{"compound": "YFe8Al4", "space_group": "#139", "method": "DFT (PBE)", "magnetization M [μB per atom]": 1.18}
{"compound": "SnNiSbF7", "space_group": "Cmcm", "method": "PBE+U", "magnetization M [μB per atom]": 0.19}
{"compound": "In6Cr2SnO8", "space_group": "#71", "method": "r2SCAN meta-GGA", "magnetization M [μB per atom]": 0.47}
{"compound": "Mn5CoSiAs3", "space_group": "#36", "method": "DFT (PBE)", "magnetization M [μB per atom]": 1.11}
{"compound": "RuIrCo", "space_group": "#156", "system": "at p = 12 GPa", "method": "DFT (PBEsol)", "magnetization M [μB per atom]": 0.00}
{"compound": "CoMnSb", "space_group": "I-4m2", "measured": "CoMnSb (Fm-3m): saturation moment per atom 1.333 μB (magnetization)", "method": "vdW-DF-cx", "remark": "not the ground state", "magnetization M [μB per atom]": 0.00}
{"compound": "TaMnPb2Si2", "space_group": "#12", "method": "DFT (PBE)", "magnetization M [μB per atom]": 0.56}
{"compound": "VPtSi", "space_group": "#216", "system": "constrained to the VCoSi lattice", "method": "DFT-LDA", "magnetization M [μB per atom]": 0.00}